DFT results

We ran DFT (PBEsol) on As4In5P (R-3m, #166) and found that its volume per atom is 22.1 A^3/atom.

When BN4PSi (R3, #146) is calculated with WC, the calculated direct band gap is 4.518 eV.

We ran r2SCAN+SOC on Pt8Rh (I4/mmm, #139) (+0.75% uniaxial strain along [001]) and found that its N(E) within ~0.2 eV of E_F is 1.660 states/eV per atom, its strain energy E_s is 0.487 meV per atom and its uniaxial stress σ (positive in tension) is 1.248 GPa.

We ran BEEF-vdW on HfNb2Ru6Ta3 (P4mm, #99) and found that its formation energy per atom is -0.36 eV per atom.

We ran MS-PBEl on C4H4Br2 (P-1) (on the lattice of C4H4I2) and found that its effective mass of electrons is 2.03 m₀.

When Ga2Al2BAs5 (P1) (P1 order with 63% unlike pairs) is calculated with HSE06 hybrid DFT, the relative energy taking the Cm atomic ordering with 58% unlike-species pairs as zero is -0.085 meV per atom.

When CoGaGe (P4/nmm, #129) is calculated with vdW-DF2, the N(E) within ~0.2 eV of E_F is 0.405 states/eV per atom, the spin polarisation of the electronic states near the Fermi level is 25.21 %, the maximum local spin moment is 0.503 Bohr magnetons, the MCA energy (positive for easy-axis anisotropy) is 0.015 meV per atom, the magnetocrystalline anisotropy energy per unit volume (positive values favor an easy axis) is 0.173 MJ/m³ and the orbital contribution to the magnetic moment of the most magnetic element is 0.028 Bohr magnetons.

When Co4AsP3Te4 (Cm) is calculated with r2SCAN meta-GGA, the formation energy per atom is -0.25 eV per atom.

When AlKSe2 (I4/mcm, #140) (+2.4% biaxial strain in the (001) plane) is calculated with revTPSS, the volume per atom is 27.3 A^3/atom.

We ran DFT (PBEsol) on chalcostibite CuS2Sb and found that its volume per atom is 20.0 A^3/atom. When CuS2Sb (Pnma) is measured, the volume is 20.70 Å³/atom (diffraction).

When BiCuIn2 (R3m, #160) (+2.4% biaxial strain in the (0001) plane, other dimensions held) is calculated with DFT-LDA, the calculated electronic band gap is 0.00 eV.

We ran MEAM (force field) on Rh (R-3m, #166) (at 4.5 GPa) and found that its volume per atom is 13.5 A^3/atom. Measurements on Rh (Fm-3m) at ambient pressure find a volume of 13.75 Å³/atom (diffraction).

When BiLaPd6 (P4/mmm, #123) is calculated with DFT (PBEsol), the c33 is 192.1 GPa, the c44 is 61.11 GPa, the Poisson's ratio (Hill) is 0.344, the isotropic aggregate V_P is 4.201 km s⁻¹, the transverse wave speed c_T in a polycrystalline solid is 2.050 km s⁻¹ and the elastic Debye temperature θ_D is 264.8 K.

We ran DFT (PBEsol) on CrMnTi2Zr2 (Cmcm, #63) and found that its elastic Debye temperature θ_D is 307.5 K.

When BN2Sc (C2/m, #12) (+1% uniaxial strain along [100]) is calculated with PET-OMat-S (machine-learned potential), the strain energy E_s is 0.989 meV per atom and the uniaxial stress σ (positive in tension) is 3.374 GPa.

We ran r2SCAN meta-GGA on Be4Hg3S3Te4 (R3m, #160) and found that its N(E) within ~0.4 eV of E_F is 0.079 states/eV per atom.

When Co4IrNi3 (P3m1, #156) is calculated with r2SCAN+rVV10, the N(E) within ~0.2 eV of E_F is 0.951 states/eV per atom, the spin polarisation of the electronic states near the Fermi level is -59.68 % and the maximum local spin moment is 1.963 Bohr magnetons.

We ran DFT (PBEsol) on Au4Ni3 (I4/mmm, #139) (+2.4% uniaxial strain along [100], other dimensions held) and found that its N(E) within ~0.2 eV of E_F is 0.983 states/eV per atom, its spin polarisation of the electronic states near the Fermi level is -39.05 %, its maximum local spin moment is 0.491 Bohr magnetons, its strain energy E_s is 4.795 meV per atom and its uniaxial stress σ (positive in tension) is 4.610 GPa.

When Ga2SeTe (P-6m2, #187) (P-6m2 order with 0% unlike pairs) is calculated with rev-vdW-DF2, the formation energy per atom is -0.42 eV per atom.

When Al4GaN5 (I-4) is calculated with PBEsol+D3 (remark: doubtful), the effective mass of electrons is 0.37 m₀.

When Co3Ir2Rh (Pmm2, #25) is calculated with DFT (PBEsol), the calculated electronic band gap is 0.00 eV.

We ran HSE06 hybrid DFT on MgLa3O (Pm-3m) and found that its N(E) within ~0.2 eV of E_F is 0.549 states/eV per atom.

We ran HSE06 hybrid DFT on BaCrLi2O4 (I-42m, #121) (on the lattice of Li2SrCrO4) and found that its c44 is 18.63 GPa, its maximum local spin moment is 1.623 Bohr magnetons, its Poisson's ratio (Hill) is 0.376, its isotropic aggregate V_P is 6.055 km s⁻¹, its transverse wave speed c_T in a polycrystalline solid is 2.700 km s⁻¹ and its elastic Debye temperature θ_D is 399.0 K.

We ran DFT (PBEsol) on AsAuNa2S4 (Pmn21, #31) and found that its formation energy per atom is -0.48 eV per atom.